Computed values

Crystal, Space group, Functional, Remark, Computed band gap [eV], observed
Ba2SrTeO6, R-3, DD-r²SCANH with spin-orbit coupling, -, 6.7, -
orthorhombic HfGeTe₄, "Cmc2₁, no. 36", HSE06 hybrid DFT, -, 0.8, band gap 0.6 eV (UV-vis-NIR absorption)
orthorhombic CuPtS₂, "Pmna, no. 53", HSE06 hybrid DFT, -, 0.0, -
cuprite (Cu₂O), -, HSE06 hybrid DFT, -, 2.0, band gap 2.1 eV (direct)
triclinic HfGe₁₆Si₁₅S₄₈, "P1, no. 1", HSE06 hybrid DFT, -, 2.9, -
hexagonal BaAu₃Bi₃, "P6₃/m, no. 176", HSE06 with spin-orbit coupling, -, 0.0, -
orthorhombic Cu₃TaTe₂Se₂, "Cmm2, no. 35", HSE06 hybrid DFT, -, 1.8, -
orthorhombic Tl₂Ni₃S₄, "Fmmm, no. 69", HSE06 with spin-orbit coupling, -, 1.2, -
hexagonal YNi₂Al₃, "P6/mmm, no. 191", r2SCAN meta-GGA, -, 0.0, -
Al3O3N, R-3m, HSE06 hybrid DFT, -, 5.9, -
Sr3GaN3, P63/m, HSEsol, -, 1.4, -
Ba4BiAsO, I4mm, r²SCAN+rVV10, -, 0.9, -
cubic Sr₇MgSn₈F₄₈, "Fm-3m, no. 225", r²SCAN0, -, 9.4, -
Er2GeS, R-3m, HSE06 hybrid DFT, 4f levels left out, 0.0, -
tetragonal BaCu₂Sb₂, "P4/nmm, no. 129", HSE06 hybrid DFT, -, 0.0, -
ZnGa2GeN4, I-42m, HSE06 hybrid DFT, -, 3.0, "ZnGa2GeN4 (alloy, P63mc): band gap 3.02 eV"